ZrAlB4 (Pmmm, no. 47) by GGA-PBEsol -> volume per atom 9.3 Å^3/atom
yttrium tantalate (P21, no. 4) by PET-OMat-S+D3(BJ) (machine-learned potential) -> volume per atom 11.9 Å^3/atom; vs expt.: YTaO4 (P2/c): volume = 12.21 Å³/atom (diffraction)
magnesium germanium nitride (R3m, no. 160), at 5 GPa by PET-OMAD-S (machine-learned potential) -> volume per atom 11.6 Å^3/atom
potassium tetrafluorogallate (I-4m2, no. 119) by revPBE -> volume per atom 18.7 Å^3/atom; vs expt.: KGaF4 (Pnma): volume = 14.56 Å³/atom (diffraction)
ordered W0.5Mo0.5N (Pmm2, no. 25) by r²SCAN -> volume per atom 10.2 Å^3/atom
InAg3O2 (Pmma, no. 51) by GGA-PBE -> volume per atom 20.0 Å^3/atom
MnFe3 (Pmm2, no. 25), +0.8% biaxial strain in the (010) plane by MEAM (force field) -> volume per atom 12.0 Å^3/atom
CoNi7SiGe7 (Cm) by PET-OMat-S (machine-learned potential) -> volume per atom 13.4 Å^3/atom
TaNbAsP (Imm2), -2% biaxial strain in the (001) plane by GGA-PBE -> volume per atom 16.5 Å^3/atom
Ga3Al5As8 (P3m1), -2.4% biaxial strain in the (11-20) plane by DFT-LDA -> volume per atom 21.6 Å^3/atom
HfTaNbN3 (Imm2, no. 44), +1.2% uniaxial strain along [001] by PET-OMat-S (machine-learned potential) -> volume per atom 11.3 Å^3/atom
rutile titanium dioxide (P42/mnm, no. 136), +3% uniaxial strain along [001] by MACE-MPA-0 (machine-learned potential) -> volume per atom 10.8 Å^3/atom; vs expt.: unstrained TiO2 (P42/mnm): volume = 10.38 Å³/atom (diffraction)
Ta2VMoS8 (Pmm2, no. 25) by DFT-LDA -> volume per atom 17.3 Å^3/atom
InAl4GaN6 (P3m1, no. 156) by GGA-PBEsol -> volume per atom 11.4 Å^3/atom
ordered AgCl0.5Br0.5 (R-3m, no. 166), +3% biaxial strain in the (0001) plane by PET-OMat-S (machine-learned potential) -> volume per atom 23.8 Å^3/atom
In4P2AsSb (P-4m2, no. 115), at 8 GPa by GGA-PBEsol -> volume per atom 25.3 Å^3/atom